Computed values

1. tetragonal Fe4MoV15 (P4/mmm, tetragonal): r²SCAN mean V Bader volume 11.8 Å³, mean Mo Bader volume 18.5 Å³, mean Fe Bader volume 15.5 Å³
2. tetragonal HfLaSb (I4/mmm, tetragonal): r²SCAN+rVV10 principal component of the electric field gradient at the lanthanum site -2.92 ×10²¹ V/m², La-site field-gradient asymmetry parameter 0.00, abs(CQ) for La 14.5 MHz, highest-frequency La NQR line 3.11 MHz, principal component of the electric field gradient at the hafnium site -7.71 ×10²¹ V/m², Hf-site field-gradient asymmetry parameter 1
3. zinc-blende ZnS (F-43m): r²SCAN electron effective mass 0.20 m0 [measured: electron mass 0.2 m_e (infrared cyclotron resonance in pulsed fields)]
4. monoclinic Mn8Nb3Ti (Cm, monoclinic): r²SCAN electronic density of states at the Fermi level N(EF) 0.68 per eV per atom
5. Zr2TiNi2Pd2As4 (Pm): r²SCAN zirconium 4d density of states at the Fermi energy per eV per zirconium atom 0.20, titanium 3d density of states at the Fermi energy per eV per titanium atom 0.34, nickel 3d density of states at the Fermi energy per eV per nickel atom 0.14, palladium 4d density of states at the Fermi energy per eV per palladium atom 0.074, arsenic 4s density of states at the Fermi energy per eV per arsenic atom 0.004, arsenic 4p density of states at the Fermi energy per eV per arsenic atom 0.065
6. Mg3PtSn (C2/m): r²SCAN calculated E_gap 0.0 eV
7. Ba2PdAg (P21/m): r²SCAN average Ba Bader charge 1.13 e, average Pd Bader charge -1.33 e, average Ag Bader charge -0.94 e
8. trigonal Sn2PoS6 (P-31m, trigonal): r²SCAN+rVV10 energy above the convex hull 0.0 meV/atom, E_coh 3.45 eV per atom, density 4.83 g/cm³, ΔHf (incl. SOC) -0.309 eV per atom
9. rhombohedral PaMn2AgO6 (R3, rhombohedral): r²SCAN+U electron effective mass 2.10 m0
10. monoclinic SrSb2 (P21/m, monoclinic): r²SCAN+rVV10 bulk modulus divided by modulus of rigidity 1.74, longitudinal sound velocity 3.35 km/s, transverse speed of sound 1.92 km/s, average elastic wave velocity vm 2.13 km/s, T_Debye 200 K, minimum lattice thermal conductivity 0.40 W/m·K
11. trigonal GeSiTe3 (P-31m, trigonal): r²SCAN+rVV10 modulus of rigidity (G) 13.0 GPa, Young's modulus 34.2 GPa, negative ratio of transverse to axial strain 0.32, density 5.54 g/cm³, incompressibility K 27.8 GPa, universal elastic anisotropy index 2.7
12. monoclinic PuPb2KBr8 (P2/m, monoclinic): HSE calculated minimum direct band gap 3.31 eV